DFT results

HSE06+D3(BJ) run on ZrTi2SnS8 [P3m1], Se substituting for S (site 2 of 8), 1 in 24 (remark: doubtful: it includes the strain energy of another functional's geometry) finished: energy of substitution = 0.6 eV
MS-PBEl run on La3GaSi [P2_1/m], (010)-oriented surface, d_slab = 9.7 Å finished: work function Φ = 3.0 eV
r2SCAN run on Zn8N4H3F [C222] (remark: doubtful: the cell and its end members may not have kept one structure) finished: alloy formation enthalpy from the I41/amd parent compounds Zn2NF and Zn2NH = -8.424 meV atom⁻¹
PBEsol run on InRhCu10 [Cm] finished: DOS near EF (about ±0.4 eV) = 0.363 states/eV per atom, alloy formation enthalpy from the Amm2 parent compounds RhCu5 and InCu5 = -48.16 meV atom⁻¹
PBEsol run on La3AgO6 [P2/m] finished: computed maximum gap around the Fermi energy = 1.842 eV, computed HOMO-LUMO gap = 1.174 eV
PBEsol run on Ba3Sr3Ta2N6 [Pm] finished: average volume per atom = 22 Å3/atom
HSE06 run on Ni8Ga2Sb, (001)-oriented slab, ca. 11 Å thick, in the ordered crystal's own setting, outermost Ni sites occupied by Co finished: computed bandgap energy = 0.0 eV
vdW-DF3-opt1 run on Pt5Se8Te2 [P3m1], point defect Va_Se× (site 8 of 8), calculated in a cell of 45 atoms finished: DOS near EF (about ±0.4 eV) = 0.334 states/eV per atom
r2SCAN+rVV10 run on LuScO2 [R-3m], (11-20) surface, 5.2 Å film finished: work function Φ = 2.9 eV
SCAN+rVV10 run on PdNi3B2 [Fmm2], (110)-oriented surface, d_slab = 3.7 Å (remark: doubtful: it includes the strain energy of another functional's geometry) finished: specific surface energy = 2.2 J/m^2
r2SCAN+SOC run on Zr2Sn [Pnma], (100)-oriented surface, d_slab = 8.9 Å finished: work function Φ = 3.6 eV
PET-OMat-S (machine-learned potential) run on Co2Pt5Ni3 [C2/m] finished: bulk modulus B0 = 196 GPa
HSE06 run on ZrIrCuAl [F-43m], (110)-oriented surface, d_slab = 6.6 Å (remark: doubtful: it includes the strain energy of another functional's geometry) finished: specific surface energy = 1.7 J/m^2
HSE06 run on Mn2Rh3Sb [P-3m1], (10-10)-oriented surface, d_slab = 11.3 Å finished: computed bandgap energy = 0.0 eV
TM run on Ti2Te3 [C2/m], (010)-oriented surface, d_slab = 5.6 Å finished: work function Φ = 4.4 eV
SCAN+rVV10 run on CaCu2Al, (11-20)-oriented slab, ~10 Å thick, outermost Al replaced by Ga finished: work function Φ = 3.9 eV
r2SCAN run on Sc2CoSnO6 [R3], point defect Va_O× (site 2 of 2), calculated in a cell of 40 atoms finished: net magnetic moment of the simulation cell (spin only) = 12 μ_B, maximum atom-resolved spin moment = 2.627 μ_B
HSE06 run on Sr5MgIn4 [P4/mmm] finished: computed bandgap energy = 0.0 eV
PBEsol run on YGa6 [P4/nbm], (101)-oriented surface, d_slab = 4.6 Å finished: specific surface energy = 1.0 J/m^2
SOGGA run on full-Heusler Co2FeSi finished: DOS near EF (about ±0.4 eV) = 1.113 states/eV per atom, spin polarisation in the vicinity of the Fermi level = -66.67 %, maximum atom-resolved spin moment = 2.714 μ_B; vs observed: ordered moment = 2.6 μB (L2_1 full Heusler, for Fe, 300 K, XMCD at L2)
r2SCAN run on Cd5SSe2Te2 [Cm], (010)-oriented surface, d_slab = 4.4 Å finished: computed minimum direct energy gap = 2.359 eV
HSE06 run on HgInPSe [R3m], Ga substituting for In, 14.3% Ga finished: a = 4.207 Å, unit-cell edge length c = 21.02 Å, ⟨dNN⟩ (dopant site, 4-fold coordination) = 2.422 Å, lattice volume change on a per-atom basis = -1.771 %
r2SCAN run on C15 ScAl2, point defect Va_Al×, calculated in a cell of 24 atoms finished: DOS near EF (about ±0.4 eV) = 0.643 states/eV per atom
rVV10 run on GeAsSe [C2/m], sheet, 1 layer finished: E_vac − E_VBM = 4.8 eV